DFT results

GeBi2Te4, sheet, -1.6% biaxial strain in its plane by PBEsol (remark: without LO-TO splitting) → highest Γ-point phonon frequency 187 cm⁻¹
ordered Sc0.5Al0.5N (P4/mmm, tetragonal), -1% uniaxial deformation along [100] by PET-OMat-S (machine-learned potential) → volume per atom 10.1 Å^3/atom
ordered PbHf0.5Ti0.5O3 (P4mm, tetragonal) by MACE-MPA-0 (machine-learned potential) (remark: without LO-TO splitting) → highest Γ-point phonon frequency 720 cm⁻¹
wurtzite InAs (P63mc), -2% biaxial strain in the (0001) plane by PBEsol (remark: without LO-TO splitting) → highest Γ-point phonon frequency 219 cm⁻¹; vs observed: InAs (P63mc): highest zone-centre phonon = 217.2 cm⁻¹ (nanostructure, 78 K, Raman scattering)
Ta2GaC MAX phase by PBE → ρ 12.76 g/cm^3, ⟨dNN⟩ 2.347 Å, a-axis lattice constant 3.123 Å, average nearest-neighbor distance at the 3-coordinate Ta site 2.185 Å; vs observed: density = 13.05 g/cm³ (theoretical density from lattice parameters), a = 3.1, c = 13.57 Å (MAX phase)
Fe6Zn2CSe (P4/mmm, tetragonal) by PBEsol → electronic density of states near the Fermi level (within about 0.2 eV) 0.832 states/eV per atom, spin polarisation in the vicinity of the Fermi level -44.21 %, largest atomic spin magnetic moment 2.363 μ_B
TaAl (P4/mmm, tetragonal) by PBE → average electron speed at the Fermi level 5.486 10⁵ m/s
trigonal Te (P3121), +2% uniaxial strain along [11-20] by PBE+D3 → E_strained − E_unstrained 1.135 meV per atom, uniaxial stress (+ tensile, − compressive) 0.518 GPa
NbOCl3 (P42/mnm, tetragonal), pressure: 3 GPa by rev-vdW-DF2 → volume per atom 20.2 Å^3/atom; vs observed: NbOCl3 (P42/mnm) at ambient pressure: volume = 23.40 Å³/atom (diffraction)
ordered In0.5Ga0.5P0.75As0.25 (R3m, rhombohedral), +1% uniaxial deformation along [0001] by HSE06 → theoretical smallest direct gap 0.953 eV
Sr2ZrSnO6 (I4/m), -0.8% uniaxial strain along [001] by PBEsol → volume per atom 13.5 Å^3/atom
Ge2SbInSe5 (P3m1) by rVV10 → heat of formation -0.32 eV/atom